{"compound": "Cd2PCl2", "space_group": "P21/c", "method": "PBE", "formation enthalpy [eV atom⁻¹]": -0.74}
{"compound": "U-Ni-Be compound UNiBe", "space_group": "Pnma, No. 62", "method": "r2SCAN", "V/N [Å^3/atom]": 15.0}
{"compound": "Ba-Hg-Bi compound BaHg2Bi2", "space_group": "P-3m1, No. 164", "method": "r2SCAN", "V/N [Å^3/atom]": 35.2}
{"compound": "V-Co-Pt compound VCo5Pt2", "space_group": "I4/mmm, No. 139", "method": "a learned potential, on a structure that the potential relaxed and DFT didn't", "volume after relaxation with a machine-learning interatomic potential instead of DFT [Å^3/atom]": 12.18, "MLFF formation energy E_form of the MLFF-optimised structure without DFT re-optimisation [eV atom⁻¹]": -0.178, "ML-potential decomposition energy (negative if stable, structure relaxed by the potential and not by DFT) [meV per atom]": 47}
{"compound": "ThS (thorium sulfide)", "space_group": "Fm-3m, No. 225", "method": "r2SCAN", "magnetic moment [μ_B/atom]": 0.00}
{"compound": "GaS (gallium sulfide)", "space_group": "R3m, No. 160", "method": "r2SCAN", "volumetric mass density [g/cc]": 3.75, "signed distance to the hull of all other phases (positive above) [meV per atom]": -94, "cohesive energy Ec [eV atom⁻¹]": 3.67, "lab value": "GaS (P63/mmc): density 3.8 g/cm³"}
{"compound": "FeTiO3 (iron titanium oxide)", "space_group": "P1, No. 1", "method": "r2SCAN+U", "magnetic moment [μ_B/atom]": 0.00}
{"compound": "NaCrPO4", "space_group": "I-4, No. 82", "method": "r2SCAN+U+rVV10", "remark": "the magnetic order is undecided", "maximum local magnetic moment [μB]": 3.07, "μ0M [T]": 0.50, "FM stabilisation energy against the most favourable competing order [meV per magnetic atom]": 0.0}
{"compound": "T′-La2CuO4", "method": "r2SCAN", "computed Eg [eV]": 0.00}
{"compound": "P2S9", "space_group": "P1", "method": "r2SCAN+D4", "formation enthalpy [eV atom⁻¹]": -0.05}
{"compound": "Pt2TiO6 (platinum titanium oxide)", "space_group": "P4_2/mnm, No. 136", "system": "nonmagnetic calculation", "method": "r2SCAN+U", "volumetric mass density [g/cc]": 9.16}
{"compound": "CaBeB (calcium beryllium boride)", "space_group": "P6_3/mmc, No. 194", "method": "r2SCAN", "rigidity modulus [GPa]": 31, "modulus of elasticity in tension [GPa]": 82}
{"compound": "CsCaBi", "space_group": "P-62m", "method": "r2SCAN+rVV10", "magnetic moment [μ_B/atom]": 0.00}
{"compound": "NaYF4 (sodium yttrium fluoride)", "space_group": "P3, No. 143", "method": "r2SCAN", "volumetric mass density [g/cc]": 4.33, "signed distance to the hull of all other phases (positive above) [meV per atom]": -36, "cohesive energy Ec [eV atom⁻¹]": 5.46, "lab value": "NaYF4 (β, fluorite structure, Fm-3m): density 3.87 g/cm³ (298 K)"}
{"compound": "monoclinic GaTe", "space_group": "C2/m, No. 12", "method": "HSE06", "computed Eg [eV]": 1.72, "lab value": "band gap 1.65 eV (room-temperature photoluminescence peak)"}
{"compound": "AgSbS2", "space_group": "Fd-3m, No. 227", "method": "HSE06", "computed Eg^dir [eV]": 1.73, "volumetric mass density [g/cc]": 5.68, "signed distance to the hull of all other phases (positive above) [meV per atom]": 95, "lab value": "AgSbS2 (miargyrite, C2/c): density 5.25 g/cm³ (specific gravity of mineral); AgSbS2 (miargyrite, monoclinic, Cc): band gap 1.72 eV (powder, diffuse reflectance spectroscopy)"}